Simulation summary

K<sub>2</sub>MnFCl<sub>4</sub> (space group P4/mmm, No. 123); DFT-HSE06; maximum local spin moment: 3.966 μ_B
VAl<sub>4</sub> (space group Im-3m, No. 229); r²SCAN+SOC; maximum local spin moment: 0.820 μ_B; max. abs. orbital moment on a single atom: 0.002 μ_B
Cs<sub>2</sub>RbFeF<sub>6</sub> (space group I4/m, No. 87), spins ferromagnetic; MGGAC; maximum local spin moment: 4.331 μ_B
Na<sub>3</sub>Mn<sub>2</sub>BiO<sub>6</sub> (space group C2, No. 5); PBEsol+SOC; maximum local spin moment: 3.487 μ_B; max. abs. orbital moment on a single atom: 0.001 μ_B
Li3GdSb2 (space group P-3m1), on the lattice of Li3AcSb2; DFT-HSE06; maximum local spin moment: 6.907 μ_B
TaMnCo2 (space group P4/mmm), spins 120° spiral; DFT (LDA) (remark: doubtful); maximum local spin moment: 1.053 μ_B; energy relative to the ferromagnetically initialized state: 25.37 meV per Mn atom
Cr<sub>2</sub>NbTe<sub>6</sub> (space group P-31m, No. 162); DFT-HSE06 (remark: not the ground state); maximum local spin moment: 3.151 μ_B
AgCoF<sub>4</sub> (space group Cmmm, No. 65); MGGAC; maximum local spin moment: 3.186 μ_B
Sr2Mn3Sb2O2 (space group I4/mmm), spins ferromagnetic; DFT-HSE06; maximum local spin moment: 4.489 μ_B [experimental value: Sr2Mn3Sb2O2 (I4/mmm): ordered moment = 3.4 μB (for Mn, 4 K, neutron powder diffraction)]
copper molybdate (CuMoO<sub>4</sub>) (space group Cmcm, No. 63), +0.8% uniaxial strain along [100]; DFT-PBEsol; maximum local spin moment: 0.608 μ_B; strain energy: 0.368 meV atom⁻¹; tension-positive uniaxial stress: 1.281 GPa
TiHf<sub>2</sub>VO<sub>8</sub> (space group C222, No. 21), -2% biaxial strain in the (100) plane; DFT-HSE06; maximum local spin moment: 0.870 μ_B
Gd<sub>2</sub>TaNbO<sub>8</sub> (space group P2, No. 3); HSE03; maximum local spin moment: 6.843 μ_B; median photon energy hν for optical transitions: 10.01 eV
AgFe2SbTe4 (space group Aem2), +2.4% biaxial strain in the (001) plane; DFT-HSE06; maximum local spin moment: 3.364 μ_B
NaBaVF<sub>6</sub> (space group P312, No. 149), +1% biaxial strain in the (0001) plane; rSCAN; maximum local spin moment: 1.822 μ_B
Ta<sub>2</sub>WVO<sub>8</sub> (space group P3m1, No. 156); rev-vdW-DF2; maximum local spin moment: 0.482 μ_B
Ag<sub>2</sub>FeCuP<sub>2</sub>O<sub>8</sub> (space group P-4, No. 81), +3% uniaxial strain along [001]; DFT-r2SCAN; maximum local spin moment: 3.633 μ_B; strain energy: 0.423 meV atom⁻¹; tension-positive uniaxial stress: 0.299 GPa
LiCrTe2 (space group P-3m1), spins up-up-down; DFT-r2SCAN; maximum local spin moment: 3.046 μ_B; ΔE relative to the FM-initialised state: -1.974 meV per Cr atom [experimental value: LiCrTe2 (P-3m1): ordered moment = 2.36 μB (for Cr, 4 K, neutron powder diffraction)]
Fe3Se4 (space group P63/m); DFT-HSE06; maximum local spin moment: 2.269 μ_B [experimental value: Fe3Se4 (monoclinic, pseudo NiAs type, C2/m): ordered moment = 2.27 μB (powder, for Fe, 4.2 K, Fe(2) site, 4(i), neutron diffraction)]
La<sub>3</sub>NdTe<sub>4</sub>Cl<sub>4</sub> (space group Fmm2, No. 42); B3PW91; maximum local spin moment: 2.890 μ_B
YCr3Ga2 (space group P6/mmm); DFT-PBE; maximum local spin moment: 2.500 μ_B
Co<sub>3</sub>Zn<sub>2</sub>B<sub>2</sub> (space group Cmmm, No. 65), spins alternating (001) planes; DFT-PBEsol; maximum local spin moment: 0.783 μ_B; E − E(FM start): -3.42 meV per Co atom
C<sub>14</sub>H<sub>24</sub>CoN<sub>2</sub>O<sub>15</sub>As<sub>4</sub> (space group C2/c, No. 15); r²SCAN+rVV10 (remark: doubtful); maximum local spin moment: 2.641 μ_B
NaFeSb<sub>2</sub>O<sub>6</sub> (space group R3, No. 146); DFT-HSE06 (remark: not the ground state); maximum local spin moment: 4.174 μ_B
Gd<sub>2</sub>WO<sub>6</sub> (space group I-42m, No. 121); DFT-HSE06; maximum local spin moment: 6.846 μ_B
Cs<sub>4</sub>IrS<sub>4</sub> (space group C2/m, No. 12); r²SCAN+D3(BJ) (remark: not the ground state); maximum local spin moment: 1.369 μ_B
MgZnV<sub>2</sub>O<sub>6</sub> (space group Amm2, No. 38), spins 120° spiral; DFT-HSE06; maximum local spin moment: 1.028 μ_B
Na2HgMnCl6 (space group R3), spins ferromagnetic; DFT-r2SCAN; maximum local spin moment: 4.512 μ_B
AgFeTi<sub>3</sub>O<sub>8</sub> (space group Cm, No. 8); PBE+U; maximum local spin moment: 4.260 μ_B
plutonium tribromide (PuBr<sub>3</sub>), 2D sheet; DFT-PBEsol; maximum local spin moment: 4.769 μ_B
Cu<sub>4</sub>CoSi<sub>2</sub>S<sub>7</sub> (space group C2, No. 5); DFT-HSE06 (remark: not the ground state); maximum local spin moment: 2.561 μ_B
MgCrF<sub>6</sub> (space group R-3, No. 148); DFT-r2SCAN; maximum local spin moment: 1.884 μ_B
GeTiSe<sub>3</sub> (space group R-3, No. 148), at 1.5 GPa; HSE06+D3(BJ) (remark: doubtful: a missing or small moment may come from starting with too little spin, or none); maximum local spin moment: 0.002 μ_B